DFT results

formula; space group; case; method; remark; computed lowest direct band-gap energy E_dir [eV]; lab value
PbAl2HfO6; Imm2; -; DFT-PBEsol; -; 3.296; -
Al1 Ga2 In3 N6; P3m1, trigonal; -; DFT-PBE; -; 0.359; -
Ge1 Pb1 S1 Se1; Pm, monoclinic; +2.4% isotropic strain within the (001) plane; DFT (LDA); -; 0.793; -
GeSiN2O; Cc; -2% uniaxial strain along [010]; HSE06@PBE; -; 5.474; -
Mo1 S2; -; 2D slab, ε = +1% along the shortest lattice translation, zero transverse strain; PBE0@PBE; -; 2.763; -
C1 Ca1 F1 K1 O3; P-6m2, hexagonal; +2% biaxial (0001) strain at constant perpendicular cell length; HSE06@PBE; -; 6.088; -
Mn1 Se1; P6_3/mmc, hexagonal; -; DFT-PBE; doubtful: the gap is so narrow that the bands may be crossed or inverted; 0.510; Mn1 Se1 (F-43m): band gap 3.4 eV (film)
Bi2 O2 Se1; I4/mmm, tetragonal; -; DFT-PBEsol; -; 1.437; -
GaS; R-3m; -; DFT (LDA); -; 1.431; GaS (3-layer polytype, R-3m): band gap 2.55 eV (film, room-temperature photoluminescence)
zincblende Si0.5Ge0.5; F-43m, cubic; -; HSEsol; -; 2.095; -
Bi2 In1 Sb1 Se6; -; 2D slab; HSE06@PBE; -; 1.595; -
Ba2 La1 Nb1 O6; C2/m, monoclinic; -; HSEsol; -; 4.666; -
ordered Hf0.5Zr0.5O2; P-4m2, tetragonal; -; GW (G0W0@PBEsol); -; 6.053; -
cubic perovskite SrTiO3; -; uniaxially strained by +0.8% along [111]; GW (G0W0@PBE); -; 3.645; unstrained SrTiO3 (cubic perovskite, Pm-3m): smallest direct gap 3.75 eV (Γ-Γ)
ordered Hf0.25Zr0.75O2; R-3m, rhombohedral; -; DFT (r2SCAN); -; 4.280; -
NaCl-type MgTe; -; uniaxially strained by +1% along [111]; HSE06@PBE; -; 3.105; unstrained MgTe (F-43m): band gap 3.6 eV
La2V2O9; C2/m; -; DFT (LDA); doubtful: the gap is so narrow that the bands may be crossed or inverted; 0.021; -
Pb2 Se1 Sn1 Te2; P-3m1, trigonal; +2.4% strain along [11-20], no Poisson relaxation; PBE0; -; 1.105; -
cubic CsSnBr3; Pm-3m, cubic; -1.2% isotropic strain within the (111) plane; hybrid DFT (HSE06); -; 0.508; -
ordered Hf0.75Zr0.25O2; Pmm2, orthorhombic; -; HSEsol; -; 6.147; -
Be1 Br2; Ibam, orthorhombic; -; GLLB-SC; -; 8.796; -
ordered Ga0.75Al0.25N; Cm, monoclinic; -; DFT-PBEsol; -; 2.393; Ga0.75Al0.25N (alloy, P63mc): band gap 3.95 eV (film, 106 nm, 300 K, spectroscopic ellipsometry)
CuAu-ordered GaAs0.5P0.5; -; -; PBE0; -; 2.373; GaAs0.5P0.5 (alloy, F-43m): smallest direct gap 2.04 eV (polycrystal, 1e+17 carriers per cm³, 300 K, electroreflectance)
α-Ga2O3; -; uniaxially strained by +2.4% along [0001]; WC; -; 2.328; unstrained Ga2O3 (corundum, R-3c): smallest direct gap 5.32 eV
Na2 Nb1 O6 Ta1; P4/mmm, tetragonal; -; hybrid DFT (HSE06); -; 3.405; -
ordered W0.5Mo0.5Se2; P-6m2, hexagonal; +1% isotropic strain within the (0001) plane; GFN1-xTB (tight binding); -; 1.189; unstrained W0.5Mo0.5Se2 (alloy, P63/mmc): smallest direct gap 1.56 eV (optical absorption at room temperature)
Na2 O3 Si1; Cmc2_1, orthorhombic; -; DFT-PBEsol; -; 4.188; -
Li2PtC2; P-3m1; +0.5% uniaxial strain along [11-20]; LAK; -; 0.442; -
cubic Li3Bi; Fm-3m; +1.2% biaxial strain in the (001) plane; PBE0@PBE; -; 2.280; -
ordered AlP0.6As0.4; I-4m2, tetragonal; in the unit cell of Ga5P3As2; hybrid DFT (HSE06); -; 2.350; -
CdHgS2; P3m1; -; PBE0@PBE; -; 1.677; -
ordered Sn0.5Ge0.5Te; R-3m, rhombohedral; -; TPSS; -; 0.195; -